First-principles data

compound, space group, system, functional, remark, result, experimental value
CuIn5, P4/mmm, -, PBEsol, without LO-TO splitting, highest-frequency Γ mode without LO–TO splitting 129 cm-1, -
Au2 Mg1 Mn2 Sn1, "Imm2, orthorhombic", -, r2SCAN, not the ground state, formation energy -0.13 eV/atom, -
Ga1 Ta1 Zr1, "Imma, orthorhombic", -, LDA, -, formation energy -0.35 eV/atom, -
Ga2Se3 (gallium sesquiselenide), "I41md, tetragonal", -, r2SCAN, -, formation energy -0.69 eV/atom, "Ga2Se3 (phase not stated): formation enthalpy = -406 kJ/mol (298 K, emf cell)"
Ce3 O1 Y1, "Pm-3m, cubic", under 0.5 GPa pressure, r2SCAN, -, electronic density of states near the Fermi level (within about 0.2 eV) 1.770 states/eV per atom, -
Al2 C2 Ca1, "P-3m1, trigonal", under 4 GPa pressure, r2SCAN, -, change in cell volume -2.818 %, -
Be1 Cd1 Hg2 Te4, "I-4, tetragonal", -, HSE06, -, cell volume per atom 31.5 Å³/atom, -
cubic magnesium fluorozirconate, -, -, LDA, -, cell volume per atom 15.1 Å³/atom, -
Se4 Sn3, "C2/m, monoclinic", -, HSE06, -, calculated bandgap energy 0.00 eV, -
Al1 B1 N1 P1, "P3m1, trigonal", -3% axial strain in the [1-100] direction, SCAN, -, strain-induced change in total energy 12.45 meV atom⁻¹; uniaxial tensile stress (negative in compression) -11.58 GPa, -
AgI (silver monoiodide), "P-3m1, trigonal", -, HSE06+D3, -, calculated bandgap energy 2.65 eV, AgI (P63mc): band gap = 2.8 eV
Au2 Ga2 Hf1 La1, "P-6m2, hexagonal", -, PBEsol, -, min. optical phonon freq. at Γ (imag. as negative) 73.91 cm-1; phonon contribution to the basal-plane electrical resistivity at 300 K 40.74 μΩ-cm; phonon contribution to the c-axis resistivity at 300 K 52.73 μΩ-cm; electron-phonon coupling constant λ 0.489; conduction-electron mean free path at 300 K 4.716 nm, -
CsAcSeTe, R3m, "-2.4% uniaxial strain along [0001], other dimensions held", r2SCAN, without LO-TO splitting, highest-frequency Γ mode without LO–TO splitting 131 cm-1, -
Ga1 In1 N6 Sc4, "Cm, monoclinic", -, r2SCAN, -, mass per unit volume 4.661 g/cc; mean distance to the closest neighbouring atom 2.072 Å; lattice parameter along the a axis 11.20 Å; b lattice parameter 3.615 Å; c-axis length 7.898 Å; lattice parameter β (conventional cell) 91.80 degrees, -
YLaAl2O6, R-3, -, mBEEF, -, cell volume per atom 13.6 Å³/atom, -
La1 Mn2 P4 Ru2 Y1, "C222, orthorhombic", -, r2SCAN, -, electronic density of states near the Fermi level (within about 0.4 eV) 0.548 states/eV per atom; maximum zone-centre vibrational frequency of the computational cell 449.3 cm-1; mixing enthalpy with respect to I-4m2 LaMnRuP2 and I-4m2 YMnRuP2 20.22 meV atom⁻¹, -